Calculated properties

trigonal CdZnS2 (P3m1, no. 156), +1% equibiaxial strain in (10-10); SCAN; calculated band-gap energy 1.67 eV
tetragonal CuInGeS4 (I-4, no. 82), +1.2% equibiaxial strain in (001); LDA; calculated band-gap energy 1.23 eV
monoclinic SnGeSi2O8 (C2, no. 5), +1.6% [100] uniaxial strain, lateral dimensions fixed; r²SCAN+rVV10; calculated band-gap energy 3.99 eV
trigonal Sr3ZrSn2O9 (P-3m1, no. 164); PBE0; calculated band-gap energy 5.22 eV
tetragonal Ba2S3 (I41md, no. 109), +4.5% axial strain in the [001] direction; GLLB-SC; calculated band-gap energy 3.15 eV
tin(II) sulfide (SnS), 2D form; PBE; calculated band-gap energy 1.48 eV
trigonal In3GaSe3S (P3m1, no. 156); HSE06@PBE; calculated band-gap energy 1.14 eV
LaYCo4P4 (C2/m), no spin; r²SCAN+rVV10; calculated band-gap energy 0.00 eV
cubic Be4CuAl (F-43m, no. 216), under biaxial strain of -4.5% in the (110) plane, other dimensions fixed; PBE; calculated band-gap energy 0.00 eV
2H-tungsten diselenide; r²SCAN+rVV10+SOC; calculated band-gap energy 1.04 eV [lab value: band gap 1.2 eV (2H, bulk, indirect)]
rhombohedral LaAlO3 (R-3c), +3% biaxial strain in the (11-20) plane, other dimensions held; HSE06@PBE; calculated band-gap energy 5.39 eV [lab value: unstrained LaAlO3 (R-3c): band gap 5.6 eV (single crystal, optical measurement)]
rhombohedral lithium osmate (LiOsO3) (R-3c, no. 167), +3% equibiaxial strain in (0001); r²SCAN+SOC; calculated band-gap energy 0.00 eV
tetragonal La2Co2O3Se2 (I4/mmm, no. 139), NM calculation; LDA; calculated band-gap energy 0.00 eV [lab value: La2Co2O3Se2 (I4/mmm): optical gap 1.4 eV (powder, absorption onset)]
orthorhombic GaBN2 (Pmm2, no. 25); PBE0@PBE; calculated band-gap energy 4.45 eV
orthorhombic TiVSi2 (Pmmm, no. 47), shear strain of +1.2% between the [100] and [010] directions; r2SCAN; calculated band-gap energy 0.00 eV
TiSnS2Se2 (P2/m); r²SCAN+rVV10; calculated band-gap energy 0.00 eV
monoclinic Ga5AlAs6 (Cm, no. 8), +1.6% axial strain in the [001] direction; PBEsol; calculated band-gap energy 0.45 eV
hexagonal Ge3Si3N8 (P-6, no. 174), +2% equibiaxial strain in (0001); PBEsol; calculated band-gap energy 2.52 eV
InAlO3 (R3c); r2SCAN; calculated band-gap energy 3.14 eV
CdZnO2 (P3m1), on the lattice of HgZnO2; HSE06+D3(BJ); calculated band-gap energy 1.31 eV
ZB indium(III) phosphide; PBE0; calculated band-gap energy 2.01 eV [lab value: band gap 1.35 eV (sphalerite, at Γ)]
W2Mo2Se7Te (Pm), +1.5% biaxial strain in the (100) plane, other dimensions held; HSE06@PBE; calculated band-gap energy 1.27 eV
pre-perovskite PbTiO3 (I4/m), -0.75% biaxial strain in the (110) plane; PBE0; calculated band-gap energy 4.44 eV
Ga4Al2SbPAs4 (C2), +2% biaxial strain in the (001) plane; PBEsol; calculated band-gap energy 0.39 eV
triclinic lithium manganese(III) oxide (LiMnO2) (P-1, no. 2), under biaxial strain of -4.5% in the (001) plane, other dimensions fixed; HSE06; calculated band-gap energy 3.72 eV
orthorhombic zirconium dioxide (ZrO2) (Pbcn, no. 60); PBEsol; calculated band-gap energy 4.32 eV [lab value: ZrO2 (P21/c): band gap 5.5 eV]
orthorhombic AuAlHf2O6 (Pmm2, no. 25), at a pressure of 5 GPa; HSE06@PBE; calculated band-gap energy 1.86 eV
hexagonal zinc tin nitride (ZnSnN2) (P-6m2, no. 187); LAK; calculated band-gap energy 0.00 eV
In6WO12 (R-3), -1% uniaxial strain along [1-100]; PW91; calculated band-gap energy 1.97 eV
rhombohedral Li2TaVO6 (R-3, no. 148); r2SCAN; calculated band-gap energy 1.72 eV
orthorhombic VTaSi2 (Immm, no. 71); r2SCAN; calculated band-gap energy 0.00 eV
rhombohedral RbLuSe2 (R-3m, no. 166); HSE06; calculated band-gap energy 2.91 eV